Computed values

- Mo2Ti2CN3 in Pmm2: PET-MAD-S 1.6 (machine-learned potential) wavenumber of the lowest-lying optical phonon at the Brillouin zone centre (negative if imaginary) -91.96 cm⁻¹
- BiSe3 in P4/mmm: DFT-PBEsol enthalpy of formation 0.17 eV/atom
- trigonal SiGe in P-3m1, trigonal, biaxially strained by +1.2% in the (0001) plane: DFT-PBEsol cell volume per atom 21.9 Å3/atom
- orthorhombic ZnBaOS in Cmcm, orthorhombic, uniaxial [100] strain of -3%, laterally clamped: DFT (LDA) E(ε) − E(0) 8.595 meV per atom, σ_uniaxial (tensile > 0) -5.134 GPa
- LaCo2As2 in I4/mmm: DFT-PBE N(E) within ~0.2 eV of E_F 0.541 states/eV per atom, electron spin polarization in an energy window around E_F 3.20 %, max. atomic spin moment m_s 0.792 Bohr magnetons
- rhombohedral InYN2 in R-3m, rhombohedral: RPBE cell volume per atom 14.1 Å3/atom
- zinc-blende GaN in F-43m: DFT-PBE cell volume per atom 12.2 Å3/atom; vs measured: GaN (P63mc): volume = 11.52 Å³/atom (diffraction)
- TiW2NbSi4 in Pmm2: DFT-PBE N(E) within ~0.2 eV of E_F 0.422 states/eV per atom
- Ge5SiP6, isolated sheet, +4.8% in-plane biaxial strain: DFT-PBE theoretical minimum direct band gap 1.285 eV
- monoclinic Pb3Si3Sb8 in Pm, monoclinic: PET-MAD-S 1.6 (machine-learned potential) cell volume per atom 32.7 Å3/atom
- trigonal W3TaS4Se4 in P3m1, trigonal, uniaxial [1-100] strain of -1.5%, laterally clamped: PBE+D3(BJ) ⟨d_NN⟩ 2.464 angstrom, shortest Ta–neighbor distance in the first coordination shell 2.444 angstrom, longest Ta–neighbour distance in the first coordination sphere 2.454 angstrom
- orthorhombic ZrHfCr2N4 in Cmmm, orthorhombic, biaxially strained by -3% in the (001) plane: DFT-PBE longest Zr–neighbour distance in the first coordination sphere 2.218 angstrom, strain component in the direction normal to (001) 1.770 %
- tetragonal VTaS5 in I4mm, tetragonal, P = 2 GPa: DFT-PBEsol N(E) within ~0.2 eV of E_F 0.546 states/eV per atom
- Na3V6N11 in P4bm, -1% uniaxial strain along [100]: PET-OMat-S (machine-learned potential) cell volume per atom 14.3 Å3/atom
- InGaAl2Sb4 in Cm: SCAN theoretical minimum direct band gap 0.549 eV
- gray selenium (Se), P = 6 GPa: PBE+D3(BJ) wavenumber of the lowest-lying optical phonon at the Brillouin zone centre (negative if imaginary) 139.6 cm⁻¹
- monoclinic ZrSi5Ge6 in C2, monoclinic: DFT-PBE cell volume per atom 23.5 Å3/atom
- Co3PdSi4 in R3, +2% biaxial strain in the (10-10) plane: DFT-r2SCAN N(E) within ~0.2 eV of E_F 0.420 states/eV per atom
- HAlO2, isolated sheet: revPBE valence band maximum below the vacuum level 5.81 eV
- hexagonal MoWS4 in P-6m2, hexagonal, biaxially strained by -1% in the (0001) plane: TPSS theoretical minimum direct band gap 1.662 eV; vs measured: unstrained MoWS4 (alloy, P63/mmc): smallest direct gap = 1.92 eV (80 K, reflectance)
- tetragonal Zr3Ag2La2O10 in I4/mmm, tetragonal: DFT (LDA) (remark: doubtful) direction-averaged hole mass m_h (harmonic mean) 2.116 m₀
- hexagonal ZnTe in P63mc, hexagonal: DFT-PBE theoretical electronic band gap 1.13 eV; vs measured: ZnTe (P63mc): band gap = 2.3 eV (nanostructure, micro-photoluminescence of single nanowires at room temperature)
- hexagonal CoRh in P-6m2, hexagonal, biaxially strained by +1.2% in the (10-10) plane: rSCAN N(E) within ~0.2 eV of E_F 0.811 states/eV per atom, average Fermi velocity 4.503 10⁵ m/s, electron spin polarization in an energy window around E_F -50.67 %, max. atomic spin moment m_s 2.095 Bohr magnetons
- trigonal In5BN6 in P31m, trigonal: DFT-PBEsol wavenumber of the lowest-lying optical phonon at the Brillouin zone centre (negative if imaginary) 96.91 cm⁻¹